First-principles data

With DFT-HSE06, we obtain for SrTi3O7 [P21/m] a formation energy per atom of -3.24 eV atom⁻¹. Calculations on hexagonal Al3TcTh2 [P6_3/mmc, no. 194] with DFT-r2SCAN yield a formation energy per atom of -0.48 eV atom⁻¹. With r²SCAN+D4, we obtain for orthorhombic ZrGeTe4 [Cmc2_1, no. 36] a formation energy per atom of -0.60 eV atom⁻¹. With DFT-r2SCAN, we obtain for orthorhombic SnTi2CaO6 [Pmc2_1, no. 26] a formation energy per atom of -2.94 eV atom⁻¹. Calculations on tetragonal Fe5Ge [P4/mmm, no. 123] with DFT-r2SCAN yield a formation energy per atom of 0.01 eV atom⁻¹. Calculations on cubic Ni7Fe [Fm-3m, no. 225] with DFT-r2SCAN yield a formation energy per atom of -0.05 eV atom⁻¹. With r²SCAN+rVV10, we obtain for Cu2MgSiSeS3 [Pmn21] a formation energy per atom of -0.79 eV atom⁻¹. Calculations on InRuO4 [P21/c] with DFT-r2SCAN yield a formation energy per atom of -1.37 eV atom⁻¹. With DFT-r2SCAN, we obtain for orthorhombic Na2CsF3 [Immm, no. 71] a formation energy per atom of -2.89 eV atom⁻¹. With DFT-r2SCAN, we obtain for hexagonal SnPdSc [P-62c, no. 190] a formation energy per atom of -0.88 eV atom⁻¹. Calculations on monoclinic Ti2CrF9 [C2, no. 5] with r²SCAN+U yield a formation energy per atom of -3.46 eV atom⁻¹. Calculations on hexagonal ZnEuSi [P6_3/mmc, no. 194] with DFT-r2SCAN yield a formation energy per atom of -0.58 eV atom⁻¹. With DFT-r2SCAN, we obtain for cubic silver orthomolybdate [Fd-3m, no. 227] a formation energy per atom of -1.32 eV atom⁻¹. In experiments on Ag2MoO4 (Fd-3m), the formation enthalpy is -838.2 kJ/mol (powder, 298.15 K, solution calorimetry). With DFT-r2SCAN, we obtain for TiMnFe4 [P3m1] a formation energy per atom of -0.02 eV atom⁻¹. With DFT-r2SCAN, we obtain for tetragonal HgNa2GeSe4 [I-4, no. 82] a formation energy per atom of -0.72 eV atom⁻¹. Calculations on orthorhombic Ni5Co2Li [Fmm2, no. 42] with DFT-r2SCAN yield a formation energy per atom of 0.02 eV atom⁻¹.